compound; space group; case; method; remark; theoretical Eg (direct) [eV]; measured
fluoroperovskite CsCaF3; -; -; PBEsol; -; 7.113; -
CdAs2; I4122; -; PBE; doubtful: the gap is so narrow that the bands may be crossed or inverted; 0.810; -
ScInAlN3 (scandium indium aluminum nitride); P3m1, no. 156; -; PBE0; -; 4.322; -
Ga2AlP3 (gallium aluminum phosphide); Imm2, no. 44; -; LDA; -; 1.862; -
InBN2; P-4m2; -0.5% biaxial strain in the (001) plane; B3LYP; -; 2.452; -
NaCl-type CaSe; -; -1% biaxial strain parallel to (001); GW (G0W0@PBE); -; 4.563; unstrained CaSe (Fm-3m): smallest direct gap = 4.9 eV (at an unstated temperature)
NaCl (sodium chloride); -; -; HSE06+D3(BJ); -; 6.562; band gap = 8.97 eV
spinel ZnGa2O4; Fd-3m; -; HSE06@PBE; -; 4.452; -
La2S3 (lanthanum sulfide); P-3m1, no. 164; -; PBEsol; -; 2.113; La2S3 (γ, Th3P4-defect structure, I-43d): optical gap = 2.8 eV
NaNCO; R3m, no. 160; -; PBE0; -; 6.833; -
PtS (platinum sulfide); P4_2/mmc, no. 131; -; GW (G0W0@PBE); -; 1.215; band gap = 0.64 eV (thermal gap)
InAlN2 (indium aluminum nitride); P3m1, no. 156; +0.8% biaxial strain parallel to (0001); r2SCAN; -; 1.403; Al0.5In0.5N (alloy, wurtzite, P63mc): optical gap = 2.56 eV (film, sputtered on sapphire, degenerate n-type 10^20-10^21 cm-3, Burstein-Moss shifted)
K2Se (potassium selenide); Fm-3m, no. 225; at the lattice parameters of K2Te; GW (G0W0@PBE); -; 3.295; -
GaAs (gallium arsenide); -; -; GW (G0W0@PBE); -; 1.351; band gap = 1.43 eV (sphalerite, at Γ)
antifluorite Rb2Se; Fm-3m; +2.4% biaxial strain in the (001) plane, other dimensions held; HSE06@PBE; -; 2.795; -
antifluorite Rb2S; Fm-3m; at 4 GPa; GW (G0W0@PBEsol); -; 4.615; -
YTlTe2 (yttrium thallium telluride); R-3m, no. 166; -; r2SCAN; -; 1.425; -
AgInTe2; I-42d; -; PBE0@PBE; -; 1.516; smallest direct gap = 1.12 eV (300 K, absorption)
2H-ZnS; -; +1.5% biaxial strain parallel to (0001), zero out-of-plane strain; PBEsol; -; 2.062; unstrained ZnS (2H, P63mc): band gap = 3.91 eV (2 K, gap at Gamma)
ZnGeN2; R-3m, no. 166; -3.6% biaxial strain parallel to (0001), zero out-of-plane strain; PBE0@PBE; -; 3.379; unstrained ZnGeN2 (Pna21): band gap = 3.2 eV (powder, diffuse reflectance at room temperature)
AlB2N3; I-4m2, no. 119; -1.6% biaxial strain parallel to (001); PBE0@PBE; -; 5.812; -
Zn2STe; P3m1; -1% biaxial strain in the (0001) plane; PBE; -; 0.250; -
zinc-blende AlP; F-43m; -4.5% biaxial strain in the (001) plane, other dimensions held; HSE06; -; 4.569; unstrained AlP (zincblende, F-43m): smallest direct gap = 3.62 eV (300 K, excitonic gap, photoluminescence)
InGaN2 (indium gallium nitride); P-4m2, no. 115; +2.4% [001] uniaxial strain, lateral dimensions fixed; HSE06@PBE; -; 1.204; In0.5Ga0.5N (alloy, wurtzite, P63mc): band gap = 1.75 eV (film, 295 K, optical absorption)